DFT results

With r2SCAN meta-GGA, we obtain for AgInTe2 (space group #123) a ΔH_f of -0.23 eV/atom. In experiments on AgInTe2 (I-42d), the formation enthalpy is -115 kJ/mol, or -0.298 eV per atom (at 298 K, by electromotive force measurements). With PET-OMat-S (machine-learned potential), we obtain for BiAuNiSn (space group #156) a ΔH_f of -0.13 eV/atom. With optB88-vdW, we obtain for ordered SnSSe0.25Te0.75 (space group #6) (remark: doubtful: it includes the strain energy of another functional's geometry) a ΔH_f of -0.16 eV/atom. With r²SCAN+rVV10, we obtain for ordered SnSSe0.5Te0.5 (space group #156) (remark: doubtful: it includes the strain energy of another functional's geometry) a ΔH_f of -0.39 eV/atom. Calculations on Ti2SnMoS8 (space group #12) with PBE+SOC (remark: doubtful: it includes the strain energy of another functional's geometry) yield a ΔH_f of -0.91 eV/atom. Calculations on Nb2CN (space group Pmmm) (Pmmm order) with DFT (PBEsol) yield a ΔH_f of -0.93 eV/atom. Calculations on Au3Pd3Sn2 (space group #6) with TPSS (remark: doubtful: it includes the strain energy of another functional's geometry) yield a ΔH_f of -0.30 eV/atom. With DFT (PBE), we obtain for Co2PdNi (space group #47) a ΔH_f of 0.06 eV/atom.